Computed values

| crystal | symmetry | case | functional | remark | result | measured |
|---|---|---|---|---|---|---|
| HfNb3Pt8 | Immm | - | HSE06 | - | density of states within about 0.4 eV of the Fermi level 0.279 states/eV per atom | - |
| RbK2Cu3As2 | R-3m | - | GGA-PBEsol | - | hole mass (harmonic mean over directions) 0.709 m_e; shear modulus (Hill average) 14.50 GPa; Young's modulus (Hill average) 36.94 GPa; elastic constant C11 46.07 GPa; elastic constant C12 13.80 GPa | - |
| stannite-type Cu₂ZnSiTe₄ | - | +3% biaxial strain in the (110) plane | evGW0@r2SCAN | - | theoretical band gap 0.47 eV | unstrained Cu2ZnSiTe4 (stannite, I-42m): band gap 1.47 eV (300 K, direct) |
| Y₄Al₅Zn | Amm2, No. 38 | +1% uniaxial strain along [100] | HSEsol | - | volume 21.9 Å³/atom | - |
| Ga₅Al₂As₃Sb₄ | R3m, No. 160 | - | r²SCAN | - | volume 26.3 Å³/atom | - |
| Au₂Ag₂Sn | C2/c, No. 15 | - | HSE06 | - | volume 18.7 Å³/atom | - |
| Fr3RbAg4 | Pmmm | - | r²SCAN | - | density of states within about 0.2 eV of the Fermi level 0.050 states/eV per atom; shear modulus (Hill average) 5.73 GPa; Young's modulus (Hill average) 14.26 GPa; Poisson's ratio (Hill average) 0.244; longitudinal speed of sound in a polycrystal 1.735 km/s; transverse speed of sound in a polycrystal 1.010 km/s | - |
| Nb₃B₄ | Immm, No. 71 | +0.8% biaxial strain in the (010) plane | GGA-PBEsol | - | volume 10.4 Å³/atom | unstrained Nb3B4 (Immm): volume 10.97 Å³/atom (diffraction) |
| Sr2HfPbSe6 | P4mm | - | HSE06 | - | density of states within about 0.2 eV of the Fermi level 0.308 states/eV per atom | - |
| C₁₂H₁₄N₄O₆Zn | P-1, No. 2 | at 2 GPa | PET-OMAD-S+D3(BJ) (machine-learned potential) | without LO-TO splitting | highest zone-center phonon frequency 3122 cm-1 | - |
| Pt6Mn5Ru | C2/m | - | GGA-PBEsol | not the ground state | density 15.16 g/cm³; mean distance to the nearest neighbour 2.645 Å; lattice constant a 9.256 Å; lattice constant b 5.489 Å; lattice constant c 8.052 Å; β of the conventional cell 124.1 ° | - |
| ordered GeSe₀.₂₅Te₀.₇₅ | Cm, No. 8 | +1.8% shear strain between [010] and [001] | r²SCAN | - | energy relative to the unstrained cell 1.256 meV/atom; shear stress 0.874 GPa | - |
| NaBaCdBi | P4/nmm, No. 129 | - | r²SCAN | - | formation energy -0.47 eV/atom | - |
| HfSn₄S₇Se₃ | P3m1, No. 156 | - | r2SCAN+rVV10 | - | volume 23.8 Å³/atom | - |
| NbNi₂Pt₃Al₂ | P3m1, No. 156 | - | MS-B86bl | - | density of states within about 0.2 eV of the Fermi level 0.513 states/eV per atom | - |
| WTa₂S₂Se₄ | Cm, No. 8 | - | r2SCAN+D3(BJ) | - | mean distance from the Ta site to its 6 nearest neighbours 2.539 Å | - |
| Sc₂InS | R3m, No. 160 | +2.25% shear strain between [0001] and [1-100] | N12 | - | density of states within about 0.2 eV of the Fermi level 0.557 states/eV per atom; mean Fermi velocity 3.480 10⁵ m/s; energy relative to the unstrained cell 1.849 meV/atom; shear stress 1.325 GPa | - |
| Sr₂YNbO₆ | P2₁/c, No. 14 | at 8 GPa | GGA-PBEsol | - | mean electron effective mass 0.80 m_e | - |
| lonsdaleite Si | - | +0.75% shear strain between [0001] and [1-100] | GFN1-xTB (tight binding) | doubtful | mean electron effective mass 0.34 m_e | unstrained Si (phase not stated): electron mass 0.19 m_e (smallest effective mass) |
| CaIr₅ | P6/mmm, No. 191 | on the lattice of CaCo5 | SCAN | - | density of states within about 0.2 eV of the Fermi level 0.971 states/eV per atom | - |
| CuAu-ordered CuInS₂ | - | +1.6% biaxial strain in the (001) plane, other dimensions held | HSE06 | - | theoretical band gap 1.14 eV | unstrained CuInS2 (chalcopyrite, I-42d): band gap 1.53 eV (single crystal, 300 K, spectroscopic ellipsometry) |
| RuAl2 | I4/mmm | - | r2SCAN+SOC | - | theoretical band gap 0.00 eV | RuAl2 (Fddd): band gap 0.3 eV (polycrystal, 95% dense, Arrhenius fit of resistivity above 500 K) |
| GdSc₂ZnN | P4/mmm, No. 123 | - | r²SCAN | - | volume 18.7 Å³/atom | - |
| BaSrFe2O6 | P4/mmm | - | OFR2 | doubtful | spin polarisation near the Fermi level -19.90 % | - |